Simulation summary

Calculations on tetragonal CsO2 (I4/mmm) with PET-MAD-S 1.6 (machine-learned potential) yield an atomic volume of 23 Å³ per atom. Experimentally, it has a volume of 24.55 Å³/atom (diffraction).
Calculations on monoclinic Zn2Cd4Se3STe2 (C2) with SevenNet-l3i5 (machine-learned potential) yield an atomic volume of 29 Å³ per atom.
With PET-OMat-S (machine-learned potential), we obtain for orthorhombic Sn3AgAu4 (Pmm2) an atomic volume of 23 Å³ per atom.
With vdW-DF3-opt1, we obtain for Rb2Au2SeTe (Amm2) an atomic volume of 34 Å³ per atom.
Calculations on CrRh2 (Immm) with PBEsol (remark: not the ground state; doubtful) yield an atomic volume of 13 Å³ per atom.
With rVV10, we obtain for Hf4TeSe3 (I4mm) an atomic volume of 23 Å³ per atom.
With MACE-MPA-0 (machine-learned potential), we obtain for trigonal NbTiP2 (P-3m1) an atomic volume of 15 Å³ per atom.
Calculations on MgIn2GeN4 (I-42m) (-0.5% biaxial strain in the (100) plane) with LDA yield an atomic volume of 13 Å³ per atom.
With r²SCAN, we obtain for WAlC2 (P3m1) an atomic volume of 13 Å³ per atom.
Calculations on D022 Pd3Ta (I4/mmm) with r²SCAN yield an atomic volume of 15 Å³ per atom. Measurements on it find a volume of 15.01 Å³/atom (diffraction).
Calculations on rhombohedral LN (R3c) with TM (remark: doubtful: the cell isn't fully relaxed) yield an atomic volume of 11 Å³ per atom. Measurements on it find a volume of 10.63 Å³/atom (293 K, diffraction).
With B1WC, we obtain for trigonal ordered Cd0.5Hg0.5Te (P3m1) an atomic volume of 34 Å³ per atom.
Calculations on tetragonal ordered TiPdZnIn0.5Al0.5 (P-4m2) with r²SCAN yield an atomic volume of 16 Å³ per atom.
With r²SCAN, we obtain for tetragonal ordered Mg0.2Zn0.8Te0.8S0.2 (I-4) an atomic volume of 27 Å³ per atom.
Calculations on tetragonal SnInAu2Ba (I-4m2) with PBEsol yield an atomic volume of 26 Å³ per atom.
Calculations on monoclinic CaC2N2Se2 (C2/c) with LDA yield an atomic volume of 17 Å³ per atom.
With PET-OMat-S+D3(BJ) (machine-learned potential), we obtain for rhombohedral ordered Ge0.2Si0.8C (R3m) an atomic volume of 11 Å³ per atom.
With r2SCAN-L, we obtain for Sc2OS (R-3m) an atomic volume of 14 Å³ per atom.
With r²SCAN, we obtain for tetragonal GaLa3O (P4/mmm) an atomic volume of 24 Å³ per atom.
With PBEsol, we obtain for orthorhombic BiZr4Ti4Sb3 (Amm2) an atomic volume of 21 Å³ per atom.
With SOGGA, we obtain for HgAlSI (P3m1) an atomic volume of 28 Å³ per atom.
Calculations on tetragonal HfCo2Si2 (I4/mmm) (+1.5% (100) biaxial strain) with r²SCAN yield an atomic volume of 13 Å³ per atom.
With r2SCAN+D3(BJ), we obtain for magnesium metasilicate post-perovskite (Cmcm) an atomic volume of 8 Å³ per atom. In the lab, MgSiO3 (Pbca) shows a volume of 10.42 Å³/atom (diffraction).
Calculations on trigonal ThNa2Br3Cl3 (P31m) with vdW-DF2 yield an atomic volume of 32 Å³ per atom.
With PBEsol, we obtain for InTi2N MAX phase an atomic volume of 14 Å³ per atom.
Calculations on tetragonal Ni2BaP2 (I4/mmm) (pressure: 4.5 GPa) with PBEsol yield an atomic volume of 17 Å³ per atom.
Calculations on Ca4CdCuO6 (C2/m) with MACE-MPA-0 (machine-learned potential) yield an atomic volume of 14 Å³ per atom.
With PBEsol, we obtain for tetragonal BaLiSF (P4/nmm) an atomic volume of 19 Å³ per atom.
With vdW-DF2, we obtain for trigonal PtTiTe4 (P-3m1) an atomic volume of 31 Å³ per atom.
Calculations on rhombohedral NiYGe2 (R-3m) with PBEsol yield an atomic volume of 17 Å³ per atom.
With PBEsol, we obtain for Nb3W (Pm-3n) an atomic volume of 17 Å³ per atom.
Calculations on orthorhombic ordered Ge0.5Si0.5O2 (Cmmm) (-1% (001) biaxial strain) with PET-MAD-S 1.6 (machine-learned potential) yield an atomic volume of 8 Å³ per atom.